Calculated properties

BaCuN (P42/mmc)
functional: r²SCAN
volume: 19.5 A^3/atom
measured: BaCuN (C2/c): volume = 20.67 Å³/atom (diffraction)

K3YAc2O6 (C2/m)
functional: r²SCAN shifted to the HSE06 gap
energy at which direct absorption first reaches 1 per micrometre: 5.08 eV
theoretical absorption onset relative to the band gap: 0.32 eV
energy at which direct absorption first reaches 10 per micrometre: 5.46 eV
α$_{direct}$ at λ = 589 nm: 0.00 per μm
ideal solar cell efficiency η (thickness L = 0.5 μm, direct absorption): 0.0 %

MnF$_5$ (Pbcm)
functional: r²SCAN+U+rVV10
V$_{zz}$(Mn): 6.64 ×10²¹ V/m²
EFG asymmetry (Mn): 0.66
magnitude of the Mn quadrupole coupling constant: 53.0 MHz
highest zero-field quadrupole resonance frequency of the Mn nuclei: 14.8 MHz

MgInPuCl$_6$ (P$\bar{3}$1c)
functional: r²SCAN+U
average QTAIM atomic volume of Mg: 5.6 Å3
average QTAIM atomic volume of In: 33.2 Å3
average QTAIM atomic volume of Pu: 20.8 Å3
average QTAIM atomic volume of Cl: 34.7 Å3

Ti$_2$ZnIn (P4/mmm)
functional: r²SCAN
remark: metallic, and in good metals electrons carry most of the heat
electronic contribution to the thermal conductivity at 300 K (Wiedemann–Franz law): 16 W m-1 K-1
Pugh's ratio B/G: 1.60
longitudinal wave velocity: 5.40 km s⁻¹
shear-wave speed c$_s$: 3.15 km s⁻¹
mean acoustic wave velocity: 3.50 km s⁻¹
characteristic Debye temperature Θ: 402 K
minimum lattice thermal conductivity: 0.97 W m-1 K-1

RbCoMnCl6 (P1)
functional: r²SCAN+U+rVV10
average QTAIM atomic volume of Rb: 28.5 Å3
average QTAIM atomic volume of Co: 10.5 Å3
average QTAIM atomic volume of Mn: 9.6 Å3
average QTAIM atomic volume of Cl: 30.1 Å3

Ba2Bi2Si4O13 (C2/c)
functional: r²SCAN
per-atom electron population of the occupied Ba(5p) states: 5.9
VBM-referenced center of mass of the occupied Ba 5p partial DOS: -10.64 eV
per-atom electron population of the occupied Bi(6s) states: 1.8
VBM-referenced center of mass of the occupied Bi 6s partial DOS: -7.86 eV
per-atom electron population of the occupied Bi(6p) states: 1.3
VBM-referenced center of mass of the occupied Bi 6p partial DOS: -3.90 eV

Ca$_2$GaNbO$_6$ (C2/m)
functional: r²SCAN
bulk modulus B$_0$: 183 GPa